Simulation summary

compound  space group  theory  bulk modulus K [GPa]  observed
Ge$_{3}$NaO  R$\bar{3}$m  r²SCAN+rVV10  67  -
scandium aluminum selenide (ScAl$_{3}$Se$_{6}$)  P$\bar{3}$1c  DFT (r2SCAN)  16  -
Ti$_{4}$Pd intermetallic  I4/mmm  DFT (r2SCAN)  126  -
gallium aluminum sulfide (Ga$_{2}$Al$_{4}$S$_{9}$)  Cmc2$_{1}$  DFT (r2SCAN)  33  -
beta-MnS  F$\bar{4}$3m  r²SCAN+rVV10  62  MnS (Fm-3m): bulk modulus 72 GPa
cadmium zinc arsenide (CdZn$_{2}$As$_{2}$)  I4$_{1}$/acd  r²SCAN+rVV10  65  -
ZrSnO4  Pca21  DFT (r2SCAN)  179  -
antifluorite K2O  Fm-3m  DFT (r2SCAN)  33  -
LuAg$_{4}$ intermetallic  I4/m  DFT (r2SCAN)  98  -
trirutile O$_{6}$Ta$_{2}$V  -  r²SCAN+U+rVV10  212  -
O$_{9}$P$_{2}$SiV  P4/ncc  r²SCAN+U  36  -
CuFeKO$_{8}$P$_{2}$  P2$_{1}$/c  r²SCAN+U  79  -
strontium gadolinium thorium arsenide (SrGd$_{2}$ThAs$_{4}$)  P2/c  r²SCAN+rVV10  74  -
HfTaCN  P-3m1  DFT (r2SCAN)  289  -
vanadium oxide (VO$_{2}$)  P2$_{1}$/c  DFT (r2SCAN)  161  bulk modulus 194 GPa (monoclinic M1, single crystal, 300 K, single-crystal XRD equation of state)
Ti3SnN  Cmcm  DFT (r2SCAN)  147  -
strontium beryllium germanide (SrBeGe)  P6$_{3}$/mmc  DFT (PBEsol)  58  -
In2SiTe  I-42d  r²SCAN+rVV10  48  -
copper gold tantalum telluride (CuAu$_{2}$TaTe$_{4}$)  P4$_{2}$/n  DFT (r2SCAN)  18  -
hafnium tantalum oxide (Hf$_{2}$Ta$_{2}$O$_{9}$)  Amm2  DFT (r2SCAN)  199  -
dolomite C$_{2}$CaMgO$_{6}$  R$\bar{3}$  DFT (r2SCAN)  99  bulk modulus 94.9 GPa (dolomite)
KTP-type GeKO$_{5}$P  -  DFT (r2SCAN)  108  -
Sn7Ir3O20  Cmmm  DFT (r2SCAN)  228  -
calcium aluminum oxide (CaAl$_{2}$O$_{4}$)  R3  DFT (r2SCAN)  49  -
cesium gallium tin telluride (CsGaSnTe$_{4}$)  P4/n  r²SCAN+rVV10  7  -
potassium thulium sulfide (KTmS$_{2}$)  R$\bar{3}$m  r²SCAN+rVV10  52  -
Li4Au2InSn  P-4m2  DFT (r2SCAN)  63  -
NiP3  Im-3  DFT (r2SCAN)  127  -
AgAl$_{3}$O$_{12}$Si$_{3}$Tl$_{2}$  Cc  DFT (r2SCAN)  29  -
C$_{2}$Si$_{2}$Zn  R$\bar{3}$m  DFT (r2SCAN)  163  -
Cd3Sb2O8  C2/m  DFT (r2SCAN)  120  -
lithium bismuth tin sulfide (LiBiSnS$_{4}$)  P4/nnc  r²SCAN+rVV10  22  -